Simulation summary

Measurements on NiO (Fm-3m) find a volume of 9.08 Å³/atom (diffraction). We ran r²SCAN+U on trigonal NiO in P3̄m1 and found that its mean atomic volume is 9.2 Å3/atom.

When hexagonal NbBa₃N₃ in P6₃/m is calculated with r²SCAN, the mean atomic volume is 24.6 Å3/atom.

As measured, Lu2MgS4 (Fd-3m) has a volume of 23.44 Å³/atom (diffraction). We ran HSE06 on Lu2MgS4 in Fd-3m and found that its mean atomic volume is 23.6 Å3/atom.

We ran r²SCAN on PtCoO₂ delafossite and found that its mean atomic volume is 10.2 Å3/atom.

When BaZnRuO5 in P-1 is calculated with r²SCAN, the mean atomic volume is 13.1 Å3/atom.

When trigonal Eu₂TeI₂ in P3̄m1 is calculated with r²SCAN+rVV10, the mean atomic volume is 39.9 Å3/atom.

When trigonal Ga₂NiS₄ in P3̄m1 is calculated with r²SCAN, the mean atomic volume is 20.1 Å3/atom.

We ran r²SCAN+U on monoclinic Co₂MgSrO₆ in C2/c and found that its mean atomic volume is 12.7 Å3/atom.